tetragonal K2Ni2CoF9 (space group #129) | r2SCAN+U fit to orders, Monte Carlo | Néel temperature from energy mapping: 291 K
cubic perovskite KNiF3 | r2SCAN+U fit to orders, Monte Carlo | Néel temperature from energy mapping: 193 K; vs observed: Néel temperature 246 K (perovskite, single crystal)
CdCl2-type CoCl2 (space group #166) | r2SCAN+U+rVV10 fit to orders, Monte Carlo | Néel temperature from energy mapping: 20 K; vs observed: Néel temperature 24.9 K (specific heat maximum)
orthorhombic CuFeO2 (space group #33), transition: Néel | r2SCAN fit to orders, Monte Carlo | Néel temperature from energy mapping: 743 K; vs observed: CuFeO2 (R-3m): Néel temperature 14.2 K (for Fe, of the Fe moments, to an incommensurate order that lasts down to 11.1 K, by magnetisation and neutron diffraction, on a single crystal)
Ruddlesden-Popper K3Mn2F7, transition: Néel | r2SCAN+U fit to orders, Monte Carlo | Néel temperature from energy mapping: 56 K; vs observed: Néel temperature 58 K
tetragonal RbMnP (space group #129), transition: Néel | r2SCAN+rVV10 fit to orders, Monte Carlo | Néel temperature from energy mapping: 386 K
orthorhombic BaFe2O4 (space group #36) | r2SCAN+U fit to orders, Monte Carlo | Néel temperature from energy mapping: 724 K; vs observed: Néel temperature 900 K
CsCoF4 (space group P4/nmm) | r2SCAN+U fit to orders, Monte Carlo | Néel temperature from energy mapping: 205 K
monoclinic TiVBr2Cl2 (space group #13), transition: Néel | r2SCAN+U+rVV10 fit to orders, Monte Carlo | Néel temperature from energy mapping: 167 K
Fe2O3 (space group P42/m), transition: Néel | r2SCAN+U fit to orders, Monte Carlo | Néel temperature from energy mapping: 579 K; vs observed: Fe2O3 (R-3c): Néel temperature 960 K
KFe2OF5 (space group Immm) | r2SCAN+U fit to orders, Monte Carlo | Néel temperature from energy mapping: 487 K
cubic TlCoF3 (space group #221) | r2SCAN+U fit to orders, Monte Carlo | Néel temperature from energy mapping: 110 K; vs observed: Néel temperature 94 K